First-principles data

formula  symmetry  case  method  remark  result  experimental value
claudetite I (As<sub>2</sub>O<sub>3</sub>)  -  geometry from r2SCAN plus rVV10 nonlocal correlation  evGW0  -  theoretical minimum direct band gap 6.39 eV  band gap 4.0 eV (monoclinic)
trigonal Ce<sub>2</sub>O<sub>3</sub>  P-3m1  -  MS2  -  a 3.854 Å; unit-cell parameter c 6.023 Å  a = 3.889, c = 6.054 Å (La2O3 type)
zincochromite (ZnCr<sub>2</sub>O<sub>4</sub>)  -  -  r2SCAN  in its own antiferromagnetic order  net magnetic moment μ 0.00 Bohr magnetons per atom  -
scheelite HfGeO<sub>4</sub>  -  -  BEEF-vdW  -  effective isotropic shear modulus μ 92.3 GPa; Young's modulus (isotropic average) 241 GPa; isotropic Poisson's ratio 0.307; stiffness matrix element C11 398 GPa; stiffness matrix element C12 161 GPa; stiffness matrix element C13 125 GPa  -
monoclinic CdSiO<sub>3</sub>  -  -  r²SCAN0  -  mean atomic volume 12.5 Å³ per atom  volume 12.62 Å³/atom (293 K, diffraction)
orthorhombic CaZrO3  Pnma  -  optB86b-vdW  -  mean atomic volume 12.9 Å³ per atom  volume 12.87 Å³/atom (diffraction)
Mo2S3  P21/m  -  PET-OMATPES (a learned potential that was trained on r²SCAN), at its own relaxed structure and not DFT's  -  mean atomic volume 16.7 Å³ per atom  volume 16.48 Å³/atom (diffraction)
triclinic K<sub>2</sub>B<sub>4</sub>O<sub>7</sub>  P-1  -  r2SCAN  -  E<sub>form</sub> -2.56 eV/atom  K2B4O7 (phase not stated): formation enthalpy -3326.3 kJ/mol, or -2.6519 eV/atom (298 K)